According to PET-MAD-S 1.6 (machine-learned potential), the neutral Nb_{Ta} defect (site 1 of 2) in ordered Ta0.75Nb0.25S2 (C2/m) (24-atom cell, μi = μi(pure element)) (remark: doubtful: it includes the strain energy of another functional's geometry) has an energy of formation of 0.0 eV.
According to optB88-vdW, the (110) surface of Ti2CN (P4/mmm) (10.7 Å thin film) has a workfunction of 3.8 eV.
According to r2SCAN+rVV10, GaTi2As3 (P-6m2) has a density of states N(E) averaged over approximately EF ± 0.4 eV of 0.409 states/eV per atom.
At the DFT (PBEsol) level, the neutral v_{N} defect in epsilon-dititanium nitride (Ti-rich environment, 24 atoms per supercell) shows an energy of formation of 0.3 eV.
According to DFT (PBEsol), the (100) surface of HfGeO4 (hafnium germanate) (Cmmm) (12.9 Å thin film) has a conduction band minimum below the vacuum level of 6.9 eV.
According to DFT (PBE), the neutral O_{i} defect in half-Heusler NiLuSb (24-atom supercell) has a calculated electronic gap between occupied and empty levels of 0.193 eV and a calculated maximum gap around the Fermi energy of 0.212 eV.
At the PBE+D3(BJ) level, a sheet of InGaS2 (P63mc) (3 layers) (remark: doubtful) shows an ionization potential (IP) of 6.3 eV.
According to r2SCAN+rVV10, the (001) surface of C2/c ferrous metasilicate clinopyroxene (5.0 Å thin film) has an ionization potential (IP) of 5.1 eV.
At the r2SCAN meta-GGA level, a neutral W interstitial in WTiMo2Te8 (Cm) (24-atom cell, from the pure elements) (remark: doubtful: it includes the strain energy of another functional's geometry) shows an energy of formation of 1.6 eV.
According to DFT-LDA, the (10-11) surface of R8 silicon (R-3) (H-capped slab of thickness 10.5 Å) has an ionization potential (IP) of 4.4 eV.
At the r2SCAN meta-GGA level, the neutral N_{i} defect in C54-titanium disilicide (biaxial ε∥ = -3% on (010), 36 atoms/cell) shows a density of states N(E) averaged over approximately EF ± 0.4 eV of 0.312 states/eV per atom.
According to r2SCAN meta-GGA, the (111) surface of fluorite cadmium(II) fluoride (15.6 Å thin film) has a mean nearest-neighbor separation of 2.341 angstrom and a shortest interatomic distance d_min of 2.340 angstrom.
At the r2SCAN meta-GGA level, Mg2SO (I-42d) shows a calculated energy band gap of 1.8 eV.
At the PET-MAD-S 1.6 (machine-learned potential) level, KPbBr3 (potassium lead tribromide) (Amm2) shows an average volume per atom of 39 Å3/atom.
At the r2SCAN meta-GGA level, ordered Hf0.5Zr0.5SSe (Cm) shows a calculated Eg (direct) of 0.940 eV.
According to r2SCAN meta-GGA, the (11-20) surface of CdZnO2 (P3m1) (8.4 Å film) (remark: doubtful: it includes the strain energy of another functional's geometry) has a surface energy σ of 0.8 J m-2.
According to DFT (PBEsol), the Bi_{Sn} defect (3-fold site) in Ge2Si3C3Sn2 (R3m) (on 1 of 8 sublattice sites) has a density of states N(E) averaged over approximately EF ± 0.4 eV of 0.125 states/eV per atom.
According to MACE-MPA-0 (machine-learned potential), ordered Hf0.5Ti0.5Si2 (F222) (remark: without LO-TO splitting) has an ω_max(Γ) of 334 cm⁻¹.
At the PBE+D3(BJ) level, the Si_{Al} defect in GaAl2B3N3P3 (P-62m) (on 1 of 6 sublattice sites) shows a lattice constant a of 5.478 angstrom, a c-axis lattice parameter of 6.385 angstrom, an average nearest-neighbor distance at the 3-coordinate dopant site of 1.702 angstrom and a ΔV/V (per-atom volumes) of -3.501 %.
According to DFT (PBE), D019 AlMg3 has an average volume per atom of 21 Å3/atom.
At the DFT-LDA level, the (11-20) surface of Hg2AsI (R3m) (4.5 Å thin film) shows a conduction band minimum below the vacuum level of 3.7 eV.
At the DFT (PBEsol) level, the neutral v_{Zn} defect in ZnCa2N2 (I4/mmm) (25-atom supercell) (remark: doubtful: the moment doesn't fit the electron count, so bands are partly filled on this k-mesh) shows a calculated maximum gap around the Fermi energy of 0.858 eV and a calculated electronic gap between occupied and empty levels of 0.000 eV. When undoped ZnCa2N2 (crystalline ZnCa2N2, I4/mmm) is measured, the band gap is 1.6 eV (powder).
At the DFT (PBEsol) level, the (110) surface of AuRbO (I4/mmm) (20.9 Å thin film) shows a conduction band minimum below the vacuum level of 1.8 eV.
At the revPBE+D3(BJ) level, the Bi_{Sn} defect in SnHgCu2S4 (I-42m) (on 1 of 4 sublattice sites) (remark: doubtful) shows a total magnetization of the cell of 0.071 μB and a highest spin magnetic moment among all atomic sites of 0.006 μB.